formula	symmetry	functional	remark	average volume per atom [Å3/atom]	expt.
Ga2SnGeS6	#43	r²SCAN	-	24.4	volume = 23.79 Å³/atom (298 K, diffraction)
TlAgSe2 (thallium silver selenide)	#162	revPBE+D3	D3 may have made this false	28.0	volume = 28.01 Å³/atom (diffraction)
fluorite-type SrF2	-	MACE-MPA-0 (a learned potential that was trained on PBE), at its own relaxed structure and not DFT's	-	17.0	volume = 16.26 Å³/atom (diffraction)
spodumene (LiAlSi2O6)	-	PBE+D3	-	9.8	volume = 9.71 Å³/atom (293 K, diffraction)
Li2PbGeS4	I-42m	r²SCAN	-	21.0	-
CsNbB2O6	Pmn21	vdW-DF2	-	15.4	volume = 14.58 Å³/atom (diffraction)
PtTe (platinum telluride)	#166	LDA	-	22.0	volume = 22.65 Å³/atom (diffraction)
farringtonite Mg3(PO4)2	#14	optB86b-vdW	-	12.3	volume = 12.24 Å³/atom (296 K, diffraction)